First-principles data

Calculations on Sr₃Ga₂O₆ (#139) with GW (G₀W₀@r2SCAN) yield a calculated smallest direct gap of 3.803 eV. Calculations on PtGe2 (Fm-3m) with DFT (PBEsol) yield a volume of 18.0 Å^3/atom. When PtGe2 (Pnnm) is measured, the volume is 17.39 Å³/atom (diffraction). With HISS, we obtain for ScHfMo₄ (#216) an incompressibility of 200 GPa. Calculations on Y₂Se₂Te (#164) with HSE06 hybrid DFT yield a formation energy per atom of -1.93 eV/atom. With HSE06 hybrid DFT, we obtain for AuAgSn (#129) a formation energy per atom of -0.07 eV/atom. Calculations on MgSnBr₆ (#148) (+3% biaxial strain in the (0001) plane) with HSE06 hybrid DFT yield a volume of 30.4 Å^3/atom. Calculations on BeMg₃S₄ (#121) with HSE06 hybrid DFT yield a formation energy per atom of -1.44 eV/atom. With DFT (PBEsol), we obtain for Y₃N₂ (#164) a volume of 17.9 Å^3/atom. With r2SCAN meta-GGA, we obtain for Pb5ZnS6 (P-3m1) a m_h* (harmonic average over directions) of 0.176 m0. Calculations on V₂MoO₈ (#35) (+1% biaxial strain in the (001) plane) with DFT (PBEsol) yield a strain energy of 2.705 meV per atom and a ⟨σ_∥⟩ (tension positive) of 3.402 GPa. Calculations on ordered AlTa₀.₅Nb₀.₅O₄ (#71) with SG4 yield an effective mass of electrons of 0.87 m0. With PBEsol+DMFT, we obtain for Hf₆Nb₂WIn₃ (#65) a maximum dynamically screened moment of a d shell in the paramagnetic state of 0.143 Bohr magnetons, a maximum short-time (τ = 0) d-shell moment of 1.716 Bohr magnetons and an effective mass enhancement of 1.043. Calculations on BaCuBiSe3 (P21/m) with vdW-DF3-opt1 (remark: doubtful: it includes the strain energy of another functional's geometry) yield a formation energy per atom of -0.90 eV/atom. With r2SCAN meta-GGA, we obtain for SrPtGaSn₂ (#42) an average DOS within approximately ±0.4 eV of the Fermi level of 0.326 states/eV per atom and a maximum zone-centre vibrational frequency of the computational cell of 214.1 cm^-1. With HSE06 hybrid DFT, we obtain for Sm2SbO2 (I4/mmm) a net spin moment of 2.01 μ_B/atom. With DFT (PBEsol), we obtain for Au₂In₂SnSb (#160) an average DOS within approximately ±0.2 eV of the Fermi level of 0.336 states/eV per atom, an arithmetic mean of the Voigt and Reuss shear moduli of 11.21 GPa, a Hill Young's modulus E_H of 32.05 GPa, an elastic stiffness constant C11 of 92.34 GPa, an elastic stiffness constant C12 of 64.07 GPa and an elastic stiffness constant C13 of 70.16 GPa. With DFT (PBEsol), we obtain for Ti₄CuAl₅ (#187) a volume of 15.6 Å^3/atom. Calculations on Zr5Al (Cmmm) with PET-MAD-S 1.6 (machine-learned potential) yield an arithmetic mean of the Voigt and Reuss shear moduli of 27.07 GPa, a Hill Young's modulus E_H of 73.35 GPa, a Voigt-Reuss-Hill Poisson ratio ν_VRH of 0.355, a longitudinal wave velocity of the polycrystalline aggregate of 4.447 km/s, a polycrystalline transverse sound velocity of 2.110 km/s and a Debye temperature (elastic) of 252.2 K. With SevenNet-l3i5 (machine-learned potential), we obtain for BaAg₂TiF₈ (#10) (at 8 GPa) a volume of 14.2 Å^3/atom. Calculations on Ru₅Pt₃ (#38) with HSE06 hybrid DFT yield an average DOS within approximately ±0.2 eV of the Fermi level of 0.914 states/eV per atom. With r2SCAN meta-GGA, we obtain for Ba₃SnS₄ (#25) an a-axis lattice constant of 4.441 Å, a cell parameter along the b axis of 12.39 Å, a c-axis lattice parameter of 4.566 Å, a density of 4.356 g/cm^3, a mean NN distance of 2.991 Å and a shortest Sn nearest-neighbour distance of 2.684 Å. With optB88-vdW, we obtain for W₂RhNi (#25) a volume of 14.3 Å^3/atom. With r2SCAN meta-GGA, we obtain for ordered PtCd₀.₅Zn₀.₅ (#47) (on the lattice of Pt2AgZn) a mean NN distance of 2.715 Å and a mean Cd-site bond distance (CN = 12) of 2.826 Å. Calculations on AuBiOSe (Cmme) with DFT-LDA yield a Debye temperature (elastic) of 208.6 K.